DFT results

When calcium zirconium carbide (CaZrC4) (space group P-1) (P-1-type order, 50% pairs of dissimilar atoms) is calculated with PET-OMat-S (machine-learned potential), the volume is 13.1 Å^3/atom. We ran DFT (PBEsol) on In4Ga3PAs6 (space group R3m) and found that its volume is 26.0 Å^3/atom. We ran PET-OMat-S+D3(BJ) (machine-learned potential) on yttrium scandium indium nitride (YScInN3) (space group I4mm) and found that its volume is 12.9 Å^3/atom. When molybdenum niobium sulfide (MoNbS4) (space group Cmmm) is calculated with PET-OMAD-S (machine-learned potential), the volume is 18.7 Å^3/atom. We ran DFT (PBEsol) on GeSi2 (space group Imm2) and found that its volume is 20.8 Å^3/atom. We ran GFN1-xTB (tight binding) on Ga5AlN6 (space group P3m1) (+1.6% biaxial strain in the (0001) plane) and found that its volume is 13.2 Å^3/atom. When VO2 (space group I4/mmm) (-0.5% biaxial strain in the (100) plane) is calculated with DFT (PBEsol), the volume is 23.1 Å^3/atom. As measured, unstrained VO2 (P21/c) has a volume of 9.79 Å³/atom (diffraction). We ran PBE+D3(BJ) on WReS2Te2 (space group P-6m2) and found that its volume is 19.9 Å^3/atom. We ran DFT (PBEsol) on lanthanum tantalum niobium oxide (La2TaNbO8) (space group C2) (-1.5% isotropic strain within the (100) plane) and found that its volume is 13.3 Å^3/atom. We ran DFT (PBE) on ZrNb2Si2Ge (space group Cmmm) (at p = 15 GPa) and found that its volume is 15.5 Å^3/atom. We ran DFT (r2SCAN) on zirconium hafnium nitride (Zr4Hf3N7) (space group C2/m) (+1% isotropic strain within the (001) plane) and found that its volume is 12.0 Å^3/atom. When Ga3Al3N5P (space group Cm) is calculated with PET-OMAD-S (machine-learned potential), the volume is 12.3 Å^3/atom.